First-principles data

| Formula | Space group | System | experiment | Method | Result |
|---|---|---|---|---|---|
| Cd2Al | Immm, #71 | - | - | DFT-PBEsol | atomic volume 20 A^3/atom |
| SrN | C2/m, #12 | +2.25% shear strain between [100] and [010] | - | DFT-r2SCAN | mean nearest-neighbour distance 2.230 Å; shortest bond length from N to its first coordination sphere 1.218 Å; maximum first-shell bond length around nitrogen 2.637 Å |
| In4Bi | C2/m, #12 | - | - | DFT-PBEsol | closest interatomic contact involving bismuth 3.310 Å |
| Fe6TlSn | P4/mmm, #123 | - | - | DFT-PBEsol | net spin moment 1.6 μB per atom |
| TiTa3Si2C6 | P3m1 | - | - | DFT-PBEsol | N(E) within ~0.4 eV of E_F 0.264 states/eV per atom |
| MoClI3 | P6_3mc, #186 | on the lattice of HfClI3 | - | PBEsol+DMFT | highest long-lived on-site d-electron moment in the paramagnetic (PM) phase 1.821 μ_B; maximum instantaneous local moment of a d shell 2.294 μ_B |
| Mn2CuIn | F-43m, #216 | - | - | DFT-PBEsol | a-axis lattice constant 6.103 Å; ρ 8.423 g/cc; mean nearest-neighbour distance 2.643 Å |
| SrAuIn | Pnma | +0.75% biaxial strain in the (001) plane | - | DFT-r2SCAN | N(E) within ~0.4 eV of E_F 0.471 states/eV per atom; energy difference ΔE with respect to the unstrained lattice 0.520 meV/atom; half-trace of the in-plane stress tensor (compression negative) 0.405 GPa |
| Ca2MoSeO8 | I-4, #82 | +3.6% shear strain between [110] and [001] | - | DD-RSH-CAM | calculated E_g 7.2 eV |
| Ni5Au | P4/mmm, #123 | - | - | DFT-PBEsol | atomic volume 12 A^3/atom |
| C40H42 | P-1, #2 | at 1 GPa | C40H42 (P-1): a = 6.584, b = 9.219, c = 13.54 Å (single crystal, 100 K, single-crystal X-ray diffraction, on the paper's own axes) | rVV10 | a-axis lattice constant 6.056 Å; b 9.213 Å; c 13.45 Å; ρ 1.279 g/cc; mean nearest-neighbour distance 1.134 Å; shortest bond length from C to its first coordination sphere 1.086 Å |
| ReB3 | R-3m, #166 | - | - | PET-OMat-S (machine-learned potential) | ΔE_f -0.1 eV/atom |
| TaMnIrNi | Pmmm, #47 | on the lattice of VMnIrNi | - | WC | orbital part of the moment on the most strongly magnetic element 0.024 μ_B |
| GeIn2Te4 | I-4, #82 | - | - | M06-2X | calculated E_g 3.0 eV |
| VRu3 | P6_3/mmc, #194 | - | - | WC | N(E) within ~0.2 eV of E_F 1.368 states/eV per atom |
| NbMoIr6 | P-6m2, #187 | - | - | LAK | N(E) within ~0.2 eV of E_F 0.468 states/eV per atom |
| 2H-WTe2 | - | -1.5% uniaxial strain along [11-20] | - | MN12-SX | calculated lowest direct band-gap energy E_dir 1.421 eV; median optical excitation energy 4.080 eV |
| Y4Ru2NiGa | R-3m, #166 | - | - | DFT-PBEsol | atomic volume 20 A^3/atom |
| PbSrPBr | R3m, #160 | - | - | PET-OMat-S (machine-learned potential) | atomic volume 33 A^3/atom |
| CaMnSb2 | P4/nmm, #129 | -1.5% biaxial strain in the (001) plane | - | DFT-HSE06 | net spin moment 0.0 μB per atom |
| CrIr2Te4 | C2/m, #12 | - | - | PBEsol+SOC | net spin moment 0.6 μB per atom |
| chalcopyrite MgGeAs2 | - | - | - | DFT-r2SCAN | calculated lowest direct band-gap energy E_dir 1.192 eV |
| MoPt2 | Immm, #71 | - | - | DFT-HSE06 | calculated E_g 0.0 eV |
| In2TeS4 | C2/m, #12 | - | - | DFT (LDA) | ΔE_f -0.4 eV/atom |